Calculated properties

HSE06@PBE run on Cd8SSe7 (Pm, no. 6), +2.25% shear deformation between [100] and [001] finished: calculated E_g^dir = 1.492 eV
GGA-PBEsol run on PbZnO2 (P4/nmm, no. 129), under biaxial strain of +3% in the (001) plane, other dimensions fixed finished: average nearest-neighbor distance = 2.204 angstrom, shortest Pb–neighbor distance in the first coordination shell = 2.349 angstrom, maximum distance from Pb to its first-shell neighbors = 2.349 angstrom
r²SCAN run on TiMo3N4 (P-6m2, no. 187) finished: N(E) within ~0.2 eV of E_F = 0.436 states/eV per atom
SevenNet-l3i5 (machine-learned potential) run on simple cubic bismuth finished: mean atomic volume = 35 Å³ per atom [expt.: Bi (R-3m): volume = 35.07 Å³/atom (78 K, diffraction)]
r2SCAN+rVV10 run on MoReS2Se2 (P3m1, no. 156) finished: N(E) within ~0.2 eV of E_F = 0.592 states/eV per atom
GFN1-xTB (tight binding) run on W3SnS5Se3 (P3m1, no. 156), uniaxial [11-20] strain of -4.5% (remark: doubtful: it relaxed to a cell whose proportions differ from the given one's by over 8%) finished: mean atomic volume = 17 Å³ per atom
MACE-MPA-0 (machine-learned potential) run on Rb3K3Ag2O2 (Pmmm, no. 47) finished: K_0 = 13 GPa
PET-MAD-S 1.6+D3(BJ) (machine-learned potential) run on Janus SnSSe (P3m1), +2.4% uniaxial strain along [11-20] finished: mean atomic volume = 25 Å³ per atom
GGA-PBE run on NaZnHCl2 (Pmmm, no. 47) (remark: doubtful) finished: electron effective mass = 0.79 m_e
PBE+D3(BJ) run on Mo2SSe2Te (P3m1, no. 156) finished: cell length a = 3.298 angstrom, cell parameter along the c axis = 12.79 angstrom, ρ = 7.021 g cm⁻³, average nearest-neighbor distance = 2.521 angstrom
GW (G₀W₀@LDA) run on Mo2Se3Te (P3m1, no. 156), under biaxial strain of +2.4% in the (0001) plane, other dimensions fixed finished: calculated energy gap = 0.8 eV [expt.: Mo2Se3Te (alloy, P63/mmc): optical gap = 1.42 eV (1 layer, photoluminescence peak)]
GGA-PBE run on CaPd5 (P6/mmm, no. 191) finished: N(E) within ~0.2 eV of E_F = 0.837 states/eV per atom
GGA-PBEsol run on CaGa6 (Pm-3m, no. 221) (remark: without LO-TO splitting) finished: highest phonon wavenumber at q = 0 (without LO–TO splitting) = 371 cm^-1
PBE+D4 run on CaZnCl4, sheet, +0.75% biaxial strain in its plane finished: EA = 4.0 eV
MACE-MPA-0 (machine-learned potential) run on Ca2ZnO3 (Immm, no. 71) finished: formation energy per atom = -2.5 eV atom⁻¹
GGA-PBE run on ScIn2GaN4 (P3m1, no. 156), pressure: 7.5 GPa (remark: doubtful) finished: direction-averaged optical dielectric constant = 7.151, zero-frequency electronic refractive index (directional average) = 2.674
r2SCAN+rVV10 run on tetragonal CuMnAs finished: N(E) within ~0.2 eV of E_F = 0.203 states/eV per atom, largest local magnetic moment (spin contribution) = 3.877 μ_B [expt.: CuMnAs (tetragonal Cu2Sb type, P4/nmm): ordered moment = 3.6 μB (film, for Mn, 300 K, neutron diffraction)]
PET-OMat-S (machine-learned potential) run on Fe2AsI (P-6m2, no. 187) finished: formation energy per atom = 0.2 eV atom⁻¹
r²SCAN run on cadmium metasilicate (R32, no. 155) finished: calculated E_g^dir = 2.850 eV [expt.: CdSiO3 (P21/c): band gap = 5.1 eV (powder, 10 K, synchrotron UV-VUV luminescence excitation edge)]
GGA-PBE run on SnSi2O6 (C2, no. 5) finished: average Sn-site bond length (4 nearest neighbors) = 1.947 angstrom
r²SCAN run on Cs4CrSbO5 (Cm) finished: magnetic moment = 0.3 μB/atom
GGA-PBEsol run on Zr4ZnGeC2 (P-6m2, no. 187) finished: formation energy per atom = -0.7 eV atom⁻¹
GGA-PBE run on B2PN (P-4m2) (remark: without LO-TO splitting) finished: highest phonon wavenumber at q = 0 (without LO–TO splitting) = 895 cm^-1
SevenNet-0 (machine-learned potential) run on TiTaNbC3 (P-3m1, no. 164), P-3m1 ordering, 33% unlike pairs finished: mean atomic volume = 11 Å³ per atom
GGA-PBE run on PdNi3 (Pmmm, no. 47) finished: magnetic moment = 0.6 μB/atom [expt.: Ni0.75Pd0.25 (alloy, Fm-3m): saturation moment per atom = 0.59 μB]
PBE+D3(BJ) run on gallium(II) sulfide (R3m, no. 160) finished: ρ = 3.950 g cm⁻³, average nearest-neighbor distance = 2.341 angstrom, cell length a = 3.588 angstrom, cell parameter along the c axis = 23.02 angstrom, average S-site bond length (3 nearest neighbors) = 2.341 angstrom [expt.: a = 3.601, c = 23.38 Å (3-layer polytype, powder, X-ray diffraction); GaS (hexagonal, P63/mmc): density = 3.75 g/cm³]
SevenNet-0 (machine-learned potential) run on In4Al4NP7 (Cm, no. 8) (remark: without LO-TO splitting) finished: highest phonon wavenumber at q = 0 (without LO–TO splitting) = 500 cm^-1
GGA-PBEsol run on CaSnO3 (R-3), at 3 GPa finished: calculated energy gap = 3.2 eV [expt.: CaSnO3 (R-3) at ambient pressure: band gap = 4.4 eV (powder, optical absorption)]
GGA-PBEsol run on CuAlGeSe4 (I-4, no. 82), under biaxial strain of +2% in the (100) plane, other dimensions fixed finished: average nearest-neighbor distance = 2.418 angstrom, shortest Ge–neighbor distance in the first coordination shell = 2.413 angstrom, maximum distance from Ge to its first-shell neighbors = 2.416 angstrom
GFN1-xTB (tight binding) run on Ge3Si2 (R3m, no. 160), (0001) plane strained biaxially by -0.8% finished: strain energy = 1.493 meV atom⁻¹, mean in-plane normal stress in the tension-positive convention = -1.293 GPa
GGA-PBEsol run on YCu2GaO4 (P-3m1, no. 164) finished: polycrystalline shear modulus in the Voigt-Reuss-Hill approximation = 35.15 GPa, polycrystalline Young's modulus (Hill) = 96.93 GPa, c11 = 166.2 GPa, c12 = 85.87 GPa, c13 = 103.5 GPa
rev-vdW-DF2 run on Hf3SSe5 (R3, no. 146), (0001) plane strained biaxially by +0.5% finished: mean atomic volume = 25 Å³ per atom